Simulation summary

[PET-OMat-S (machine-learned potential)] NiAl4Pb [No. 123]: volume = 19.8 Å³/atom
[PET-OMat-S (machine-learned potential)] kesterite Cu2ZnSnSe4 [No. 82], +1% equibiaxial strain in (100): volume = 24.1 Å³/atom; vs experiment: unstrained Cu2ZnSnSe4 (I-42m): volume = 22.93 Å³/atom (diffraction)
[PBEsol] CSi7 [No. 146]: volume = 15.6 Å³/atom
[WC] B2 PdIn, -2% equibiaxial strain in (111): volume = 16.9 Å³/atom
[r²SCAN+D4] K2LiAgThO4 [No. 8]: volume = 16.5 Å³/atom
[HSE06+D3(BJ)] Hf2SnS3Se3 [No. 156], +3% equibiaxial strain in (0001): volume = 23.4 Å³/atom
[PBEsol] Hf2Ta3MoC6 [P-3m1]: volume = 11.2 Å³/atom
[SevenNet-l3i5 (machine-learned potential)] MgZn4HgSe4Te2 [No. 8]: volume = 27.4 Å³/atom
[SevenNet-0 (machine-learned potential)] Mg3N2 [No. 194], -1.5% equibiaxial strain in (0001): volume = 12.6 Å³/atom
[r2SCAN] Cs2MoBr6 [No. 225]: volume = 35.1 Å³/atom
[r2SCAN] SrCoF6 [R-3m], +0.75% uniaxial strain along [1-100]: volume = 12.6 Å³/atom
[PBEsol] K2BaMo2O8 [R-3m], +1% uniaxial strain along [1-100]: volume = 17.0 Å³/atom
[PBEsol] Sc2TiGaO [P4/mmm]: volume = 15.1 Å³/atom
[PET-MAD-S 1.6 (machine-learned potential)] AgCu2I4 [No. 111], -1.2% equibiaxial strain in (001): volume = 32.2 Å³/atom
[r²SCAN-L] Au2PdCuIn2 [No. 115]: volume = 20.5 Å³/atom
[r²SCAN+rVV10] CuAgAl10 [No. 12]: volume = 15.5 Å³/atom
[PBEsol] FeCo2Ge [P4/mmm]: volume = 11.3 Å³/atom
[PBEsol+D3] K2NaAuO [P4/mmm]: volume = 24.2 Å³/atom
[GFN1-xTB (tight binding)] Ge4C [No. 160], +3% equibiaxial strain in (0001): volume = 20.6 Å³/atom
[MS2] YRu2Ga2B [P4/mmm]: volume = 15.4 Å³/atom
[PBEsol] AgScSe2 [No. 166]: volume = 25.5 Å³/atom
[r2SCAN] Li5NCl2 [No. 71]: volume = 15.2 Å³/atom
[PBEsol] Nb3MoSi2Ge2 [No. 25]: volume = 15.9 Å³/atom
[r2SCAN] Zr2WN3 [No. 12]: volume = 11.3 Å³/atom
[vdW-DF3-opt2] PtAu4 [I4/m], +1.5% biaxial strain in the (100) plane: volume = 17.1 Å³/atom
[LDA] alpha-SnO [No. 129], -3% uniaxial deformation along [110]: volume = 16.1 Å³/atom; vs experiment: unstrained SnO (P4/nmm): volume = 18.13 Å³/atom (296 K, diffraction)
[PBEsol] HfReSi [P-62m]: volume = 15.5 Å³/atom
[HSE06] HfZrTa2Ge2 [I4mm], -1% uniaxial strain along [110]: volume = 18.3 Å³/atom
[SevenNet-0 (machine-learned potential)] CdZn2In2O6 [No. 160], +1.5% equibiaxial strain in (11-20): volume = 14.2 Å³/atom
[r2SCAN] Ba2LaBiO6 [No. 148]: volume = 17.1 Å³/atom
[HSE06] AgLi2LaP2 [No. 164]: volume = 18.1 Å³/atom
[r2SCAN] NbZn2Mg [No. 123]: volume = 16.0 Å³/atom